With r2SCAN+rVV10, we obtain for the cesium aluminum vanadium telluride Cs₂AlVTe₄ (C2) an average electron effective mass of 1.82 m_e.
With PET-MAD-S 1.6 (machine-learned potential), we obtain for the barium molybdenum oxide Ba₃MoO₆ (C2/m) (-1% biaxial strain in the (010) plane) a mean atomic volume of 16.7 Å³/atom.
Calculations on Cu2HgSnSe2Te2 (C2) with PBEsol yield a B0 of 56 GPa.
Calculations on the Ca-Zn-Al compound CaZnAl (Imma) with PBEsol yield an electron-phonon resistivity at 300 K of 15.2 μΩ cm.
With r2SCAN, we obtain for ordered Mg₀.₄Hg₀.₂Zn₀.₄O (R3m) (remark: without LO-TO splitting) an ω_max(Γ) of 620 cm^-1.
Measurements on CuInS2 (chalcopyrite, I-42d) find a band gap of 1.55 eV (single crystal, optical absorption). Calculations on CuAu-ordered CuInS2 (P-4m2) with M11 yield a calculated lowest direct bandgap of 5.804 eV.
Calculations on Zn2Hg2SSeTe2 (Cmm2) with r2SCAN yield a mean atomic volume of 27.9 Å³/atom.
Calculations on the niobium cobalt palladium silicide NbCoPdSi₂ (I4̄m2) with HSE06 (remark: doubtful) yield a formation energy of -0.53 eV per atom.